DFT-PBE run on nickel monoaluminide (NiAl) (space group P2₁3) finished: heat of formation = -0.63 eV atom⁻¹ [measured: NiAl (B2, Pm-3m): formation enthalpy -120 kJ/mol]
DFT-r2SCAN run on Li₃LaCrN₃ (space group R3̄) finished: heat of formation = -0.89 eV atom⁻¹
DFT-r2SCAN run on Cu2GeSe3 (space group R3) finished: heat of formation = -0.21 eV atom⁻¹ [measured: Cu2GeSe3 (Cc): formation enthalpy -173.9 kJ/mol, or -0.3004 eV/atom (powder, 298 K, EMF with a solid Cu+ electrolyte)]
DFT-PBE run on LiTiNiAl (space group I-4m2) finished: heat of formation = -0.40 eV atom⁻¹
DFT-r2SCAN run on Gd₂Ta₃N₅ (space group P6₃/mmc) finished: heat of formation = -1.45 eV atom⁻¹
r2SCAN+rVV10 run on Cs₂GeTe₃ (space group C2/m) finished: heat of formation = -0.76 eV atom⁻¹
DFT-r2SCAN run on GdYO3 (space group P3m1) finished: heat of formation = -3.75 eV atom⁻¹
DFT-r2SCAN run on indium orthotantalate (InTaO₄) (space group C2/c) finished: heat of formation = -2.55 eV atom⁻¹
DFT-r2SCAN run on LiCu₂PS₄ (space group I4̄2m) finished: heat of formation = -0.61 eV atom⁻¹
DFT-PBE run on LiCuS (space group F-43m) finished: heat of formation = -0.73 eV atom⁻¹
DFT-r2SCAN run on iodine(I) fluoride (IF) (space group C2/c) finished: heat of formation = -0.72 eV atom⁻¹
r2SCAN+rVV10 run on K₂CuP₂O₇ (space group P4̄2₁m) finished: heat of formation = -2.23 eV atom⁻¹